B2 CoGa (Pm-3m)
functional: DFT (LDA)
V/N: 11.1 Å³ per atom
expt.: volume = 11.98 Å³/atom (diffraction)

rock-salt HfN, under an applied pressure of 10 GPa
functional: DFT-PBE
V/N: 11.1 Å³ per atom
expt.: HfN (Fm-3m) at ambient pressure: volume = 11.53 Å³/atom (diffraction)

W7Ta (P-4m2)
functional: EAM (force field)
V/N: 16.8 Å³ per atom

AlBP2 (R3m)
functional: PET-OMAD-S (machine-learned potential)
remark: without LO-TO splitting
ω_max(Γ): 697 cm-1

rock-salt CaS (Fm-3m), at 1 GPa
functional: DFT-PBEsol
remark: without LO-TO splitting
ω_max(Γ): 239 cm-1
expt.: CaS (Fm-3m) at ambient pressure: highest zone-centre phonon = 232 cm⁻¹ (infrared spectroscopy)

Li2O (Fm-3m), biaxially strained by +2% in the (001) plane, cell otherwise fixed
functional: mBJ
electron effective mass: 0.79 m_e

SrMg2As2 (P-3m1), on the lattice of CaMg2As2
functional: PBE+D4
calculated direct gap Eg,dir: 1.841 eV

CsCl-type SiRu (Pm-3m)
functional: PET-OMAD-S (machine-learned potential)
V/N: 12.3 Å³ per atom

GaAlN2 (R3m)
functional: PET-MAD-S 1.6 (machine-learned potential)
average κL at 300 K: 150.3 W/(m·K)
in-plane (⊥ c) lattice thermal conductivity at 300 K: 166.7 W/(m·K)
c-axis phonon thermal conductivity κph at T = 300 K: 117.7 W/(m·K)
direction-averaged lattice contribution to the thermal conductivity at 300 K with every element isotopically pure: 162.8 W/(m·K)

zinc-blende ZnSe (F-43m)
functional: PBE0@PBE
calculated band-gap energy: 3.07 eV
expt.: band gap = 2.67 eV (300 K, direct)

zinc-blende CdTe (F-43m), +1% biaxial strain in the (001) plane
functional: HSE06@PBE
calculated band-gap energy: 1.38 eV
expt.: unstrained CdTe (zincblende, F-43m): band gap = 1.49 eV (298 K, direct)

bcc Ba, uniaxial [111] strain of +2.4%
functional: PET-MAD-S 1.6 (machine-learned potential)
strain energy Es: 2.037 meV atom⁻¹
uniaxial stress (+ tensile, − compressive): 0.426 GPa

IrAg (P-6m2), fixed IrCu cell
functional: BLYP
calculated band-gap energy: 0.00 eV

Ge2SiC (P-4m2), -3% biaxial strain in the (001) plane
functional: DFT (LDA)
electronic DOS in a window of about ±0.2 eV centered on the Fermi energy: 0.087 states/eV per atom

CuPt-type PtAg
functional: EAM (force field)
lowest optical-branch frequency at the BZ center (negative for an imaginary mode): 76.23 cm-1

Pd2AuAgSn (P3m1), fixed Pd2AuInSn cell
functional: DFT-PBE
electronic DOS in a window of about ±0.2 eV centered on the Fermi energy: 0.403 states/eV per atom

TiNbN2 (P-6m2)
functional: DFT (LDA)
electronic DOS in a window of about ±0.2 eV centered on the Fermi energy: 0.593 states/eV per atom
average Fermi velocity: 2.488 10⁵ m/s

CdO (Fm-3m), under an applied pressure of 8 GPa
functional: DFT-PBEsol
V/N: 12.4 Å³ per atom
expt.: CdO (Fm-3m) at ambient pressure: volume = 12.95 Å³/atom (diffraction)

calcite-type GaBO3 (R-3c)
functional: DFT-PBEsol
density: 4.952 g/cm^3
mean NN distance: 1.505 Å
a: 4.590 Å
lattice constant c: 14.17 Å
mean bond length between the Ga site and its 6 nearest neighbours: 1.996 Å
expt.: a = 4.571, c = 14.192 Å (single crystal, 293 K, single-crystal X-ray diffraction)

GeSi3 (P3m1), uniaxial [0001] strain of -1.5%
functional: GFN1-xTB (tight binding)
calculated direct gap Eg,dir: 0.666 eV

NaLi2P (Fm-3m)
functional: DFT (LDA)
remark: without LO-TO splitting
ω_max(Γ): 360 cm-1

RbLaO2 (R-3m), under an applied pressure of 5 GPa
functional: HSE06@PBE
calculated direct gap Eg,dir: 4.759 eV

NaPCO (R3m)
functional: DFT (LDA)
hole effective mass mh* harmonically averaged over directions: 1.096 m_e

rutile SnO2, (001)-plane biaxial strain: +1.5%
functional: PET-OMat-S (machine-learned potential)
strain energy Es: 4.456 meV atom⁻¹
⟨σ∥⟩ (tension positive): 3.651 GPa

PdSbS (P213), on the lattice of NiSbS
functional: DFT (LDA)
calculated band-gap energy: 0.00 eV

scheelite-type NaReO4
functional: DFT-PBEsol
calculated band-gap energy: 3.50 eV

Zr2NbCN2 (P3m1)
functional: DFT-PBEsol
density: 7.533 g/cm^3
mean NN distance: 2.245 Å
a: 3.205 Å
lattice constant c: 7.816 Å
mean bond length between the Zr site and its 6 nearest neighbours: 2.276 Å

AgAl (I41/amd)
functional: DFT (LDA)
lowest optical-branch frequency at the BZ center (negative for an imaginary mode): 104.7 cm-1

cotunnite-type BaCl2
functional: SCAN
electron effective mass: 0.68 m_e

AlB2-type YB2
functional: DFT-PBEsol
bulk modulus K: 173 GPa

4H-Ag (P63/mmc)
functional: SCC-DFTB (tight binding)
V/N: 19.3 Å³ per atom
expt.: volume = 18.04 Å³/atom (diffraction)

hcp Re (P63/mmc), biaxially strained by +2.4% in the (0001) plane, cell otherwise fixed
functional: DFT (r2SCAN)
electronic DOS in a window of about ±0.2 eV centered on the Fermi energy: 0.852 states/eV per atom
average Fermi velocity: 4.590 10⁵ m/s
strain energy Es: 45.62 meV atom⁻¹
⟨σ∥⟩ (tension positive): 19.29 GPa